Task: estimate the PBE result for FeCoPtNi (Pmmm) (at 1.5 GPa).
Answer: cell volume per atom 12.3 Å^3/atom

Experimentally, Fe (Fm-3m) has a volume of 11.58 Å³/atom (diffraction).
Task: estimate the revPBE result for fcc Fe (remark: not the ground state).
Answer: cell volume per atom 10.9 Å^3/atom

Task: estimate the PET-MAD-S 1.6 (machine-learned potential) result for Sn2GeS3 (P-3m1).
Answer: cell volume per atom 23.1 Å^3/atom

As measured, CuPt7 (Fm-3m) has a volume of 14.77 Å³/atom (diffraction).
Q: What does GFN1-xTB (tight binding) give for CuPt7 (Fm-3m)?
A: The cell volume per atom is 16.8 Å^3/atom.

In experiments on GaN5O14 (C2) at ambient pressure, the volume is 12.78 Å³/atom (173 K, diffraction).
Task: estimate the r2SCAN+D3(BJ) result for GaN5O14 (I-4) (at 1.5 GPa).
Answer: cell volume per atom 11.2 Å^3/atom

Task: estimate the PET-OMat-S (machine-learned potential) result for Ba2F2ClI (P4mm) (+1% uniaxial strain along [110]).
Answer: cell volume per atom 28.8 Å^3/atom

Task: estimate the PBEsol result for MnFeCo (P3m1) (+0.8% [11-20] uniaxial strain).
Answer: cell volume per atom 10.1 Å^3/atom

Q: What does r2SCAN give for TiTa2NbC4 (P2/m) (+0.75% biaxial strain in the (001) plane)?
A: The cell volume per atom is 11.1 Å^3/atom.

Task: estimate the PBEsol result for Ba2ZrTiO6 (P4/mmm) (under 16 GPa).
Answer: cell volume per atom 12.5 Å^3/atom

Experimentally, NiAl (Pm-3m) has a volume of 11.96 Å³/atom (diffraction).
Task: estimate the PBE result for beta-NiAl.
Answer: cell volume per atom 12.1 Å^3/atom

Task: estimate the PET-OMat-S (machine-learned potential) result for Cd3ZnS4 (P3m1).
Answer: cell volume per atom 24.7 Å^3/atom

Q: What does PET-OMAD-S (machine-learned potential) give for Si5C4Ge (R3m)?
A: The cell volume per atom is 12.4 Å^3/atom.

Task: estimate the PBEsol result for HfZrTiN3 (Imm2) (-1.6% [100] uniaxial strain).
Answer: cell volume per atom 10.8 Å^3/atom

Q: What does SevenNet-l3i5 (machine-learned potential) give for BAl3P2As2 (Pmm2)?
A: The cell volume per atom is 19.3 Å^3/atom.

Q: What does GFN1-xTB (tight binding) give for NbWS4 (Cm) (-2.4% equibiaxial strain in (100))?
A: The cell volume per atom is 15.6 Å^3/atom.

Q: What does PBE+D3(BJ) give for WMoSSe3 (P3m1)?
A: The cell volume per atom is 19.2 Å^3/atom.